Simulation summary

We ran MS2 on Mg2NiPdO6 [R3] (remark: doubtful: it includes the strain energy of another functional's geometry) and found that its heat of formation is -1.6 eV per atom.
We ran DFT-r2SCAN on a neutral interstitial copper atom in Na6OTe2 [P-3m1] (periodic cell with 27 atoms) and found that its maximum change in position of a host atom is 0.769 Å.
When the (11-20) face of CoNi3 [R-3m] (7.3 Å thin film) is calculated with DFT-r2SCAN, the net magnetization is 1.0 μB/atom.
We ran DFT-PBEsol on the (10-10) face of Ti3Co2Al3 [P-62m] (17.4 Å thin film) and found that its surface energy is 2.6 J m-2.
When La3LuTe2SeS [Pm] is calculated with DFT-PBEsol, the N(E) within ~0.4 eV of E_F is 0.500 states/eV per atom, the G_VRH is 33.20 GPa, the VRH Young's modulus is 86.41 GPa, the Γ-point frequency of the computational cell's topmost phonon branch is 291.4 cm^-1, the energy of mixing ΔE_mix (reference states: La4Te2SeS and Lu4Te2SeS, both in space group P2/m) is 10.39 meV atom⁻¹ and the polycrystalline Poisson's ratio ν (Hill average) is 0.301.
We ran OFR2 on Ag2Cu4BiAsSe8 [Amm2] and found that its N(E) within ~0.4 eV of E_F is 0.483 states/eV per atom.
We ran DFT-r2SCAN on the (100) face of Ba5O4 [I4/m] (8.7 Å thin film) and found that its surface energy is 0.4 J m-2.
When the (11-20) face of RuNiCu2 [R3m] (5.1 Å thin film) is calculated with DFT-PBEsol, the N(E) within ~0.2 eV of E_F is 1.300 states/eV per atom.
When palladium-site copper (next to 1 Te) in Pd13Te3 [Fd-3m] (substituted fraction x = 1/26) is calculated with r2SCAN+rVV10, the ΔE_sub is 0.3 eV.
We ran r2SCAN+D3(BJ)-ATM on P substituting for S in BeCd3S4 [P-43m] (1 in 16) (remark: doubtful: it includes the strain energy of another functional's geometry) and found that its ΔE_sub is 2.8 eV.
When titanium-site vanadium in Zn2TiO4 (dizinc titanate) [P4322] (substituted fraction x = 1/4) is calculated with PBEsol+U, the calculated HOMO-LUMO gap is 1.934 eV.
When Be2Zn4SSe5 [P3m1] is calculated with DFT-HSE06, the a-axis lattice constant is 3.870 Å and the c is 19.03 Å.
When KMgSbCl6 [P312] is calculated with DFT-r2SCAN (remark: doubtful), the harmonic average of the effective mass of holes over crystal directions is 8.021 m₀.
When the (11-20) surface of Rb2NaIrCl6 [P-3m1] (14.0 Å film) is calculated with DFT-r2SCAN, the IP is 5.7 eV.
We ran DFT-PBEsol on Cu substituting for Co in Mn7Co [Fm-3m] (1 in 4) and found that its N(E) within ~0.4 eV of E_F is 1.414 states/eV per atom.
When a neutral barium antisite on the lanthanum site in BaLaPd2Sb2 [P-3m1] (24-atom supercell, referenced to the pure elements) is calculated with DFT-HSE06 (remark: doubtful: it includes the strain energy of another functional's geometry), the defect formation energy is 1.4 eV.
We ran DFT-r2SCAN on Cu6Pd2Sn3 [C2/m] and found that its heat of formation is -0.1 eV per atom.
When NbIr3 [P63/mmc] is calculated with DFT-r2SCAN, the N(E) within ~0.4 eV of E_F is 0.385 states/eV per atom, the G_VRH is 200.7 GPa, the VRH Young's modulus is 502.7 GPa, the elastic tensor component C11 is 622.8 GPa, the elastic tensor component C12 is 200.3 GPa and the elastic tensor component C13 is 180.0 GPa.
When Pb substituting for In in Ba2In2O5 [C2/m] (1 in 8) is calculated with DFT-HSE06, the calculated widest band gap in the vicinity of the Fermi level is 1.110 eV, the calculated HOMO-LUMO gap is 0.760 eV, the net spin magnetisation per cell is 1 μ_B and the largest single-site spin moment (m_max) is 0.264 μ_B. Measurements on Ba2In2O5 (Ima2) find an optical gap of 2.94 eV (at an unstated temperature, by diffuse reflectance spectroscopy, on a polycrystal).
We ran SG4 on the (001) face of Sr2SnS3 [C2/c] (15.9 Å thin film) and found that its CBM depth below vacuum is 1.6 eV.
We ran rVV10 on Ti3S5Te [P3m1] and found that its N(E) within ~0.4 eV of E_F is 0.437 states/eV per atom.
When KLaZr2O6 [I-42m] is calculated with TPSS (remark: doubtful: it includes the strain energy of another functional's geometry), the heat of formation is -3.2 eV per atom.
We ran HSEsol on La9In3C2 [P-3m1] and found that its N(E) within ~0.4 eV of E_F is 0.604 states/eV per atom.
We ran DFT-HSE06 on a neutral platinum vacancy (site 4 of 5) in Y2Pt8P [Cm] (33-atom supercell, referenced to the pure elements) (remark: doubtful: it includes the strain energy of another functional's geometry) and found that its defect formation energy is 2.2 eV.
When a (110) film of SrCaAuAg (about 8 Å thick, with Cu for the outermost Ag) is calculated with DFT-r2SCAN, the N(E) within ~0.2 eV of E_F is 0.684 states/eV per atom.
We ran HISS on Zr6FeZn [C2/m] and found that its N(E) within ~0.4 eV of E_F is 0.690 states/eV per atom, its spin polarisation in the vicinity of the Fermi level is 5.31 % and its largest single-site spin moment (m_max) is 2.918 μ_B.
We ran DFT-PBEsol on a neutral Co-on-Al antisite (site 1 of 3) in TiCo6Al5 [Cmmm] (36-atom cell, from the pure elements) and found that its defect formation energy is 1.9 eV.
We ran r2SCAN+rVV10 on the (001) face of ordered In0.5GaAl0.5O3 [C2/c] (10.4 Å thin film) (remark: doubtful: it includes the strain energy of another functional's geometry) and found that its surface energy is 1.7 J m-2.
When a neutral interstitial nitrogen atom in Y4PdGa12 [Im-3m] (periodic cell with 34 atoms) is calculated with r2SCAN+D3(BJ)-ATM, the N(E) within ~0.4 eV of E_F is 0.251 states/eV per atom.
We ran rVV10 on Si substituting for Se in 1T-VSe2 [P-3m1] (1 in 18) and found that its ΔE_sub is 2.1 eV.
When Ti2GaC [R3m] is calculated with DFT-HSE06, the elastic tensor component C33 is 301.8 GPa, the elastic tensor component C44 is 104.4 GPa and the polycrystalline Poisson's ratio ν (Hill average) is 0.187.
We ran mBEEF on a neutral sulfur vacancy (site 6 of 10) in Ta3NbMoS10 [R3m] (periodic cell with 45 atoms) and found that its N(E) within ~0.4 eV of E_F is 0.481 states/eV per atom.